DFT results

1. La2Al2I (space group No. 194): r²SCAN+rVV10 Drude plasma frequency 2.92 eV, Fermi velocity v_F (rms) 5.15 ×10⁵ m/s, electrical resistivity times electron MFP 30.2 ×10⁻¹⁶ Ω m², lowest Drude plasma frequency 1.31 eV, maximum plasma energy ħω_p 3.45 eV, resistivity × MFP along the best axis 21.8 ×10⁻¹⁶ Ω m²
2. ScVSn (space group P4/nmm): r2SCAN Re ε_r at 633 nm wavelength 0.57, imaginary permittivity ε″ at 633 nm 20
3. Ag3AlF6 (space group No. 225): r2SCAN average Ag Bader charge 0.82 e, average Al Bader charge 2.63 e, average F Bader charge -0.85 e
4. MnPtS4 (space group C2/m): r²SCAN+rVV10 elastic stiffness C46 -22.8 GPa
5. Ca2Pt4InSi3 (space group No. 115): r2SCAN bulk resistivity times mean free path along the axis where the product is largest 48.1 ×10⁻¹⁶ Ω m²
6. CrPd4PtP (space group No. 123): r2SCAN mean interband ε″ (800–2500 nm) 35
7. Y8GaGe3Se4 (space group No. 166): r²SCAN+rVV10 Y 4d orbital occupancy per atom 2.0, occupied Y 4d band center relative to the Fermi level -2.58 eV, Ga 4s orbital occupancy per atom 1.2, occupied Ga 4s band center relative to the Fermi level -5.93 eV, Ga 4p orbital occupancy per atom 2.4, occupied Ga 4p band center relative to the Fermi level -0.99 eV
8. ScGaAl (space group No. 187): r2SCAN Al 3p orbital occupancy per atom 2.2, occupied Al 3p band center relative to the Fermi level -3.57 eV
9. Sr2MnPt2 (space group No. 71): r2SCAN Drude plasma frequency 3.51 eV, Fermi velocity v_F (rms) 4.86 ×10⁵ m/s, electrical resistivity times electron MFP 22.2 ×10⁻¹⁶ Ω m², lowest Drude plasma frequency 2.84 eV, maximum plasma energy ħω_p 4.44 eV, resistivity × MFP along the best axis 16.2 ×10⁻¹⁶ Ω m²
10. SrGa (space group No. 63): r2SCAN 450 nm reflectance 42 %, 550 nm reflectance 46 %, 633 nm reflectance 50 %, 650 nm reflectance 48 %
11. RbCuUS3 (space group No. 63): r2SCAN cell volume per atom 25.3 Å3/atom [measured: volume 24.64 Å³/atom (153 K, diffraction)]
12. Ni2InO4 (space group No. 227): r²SCAN+U net magnetic moment μ 0.43 μ_B/atom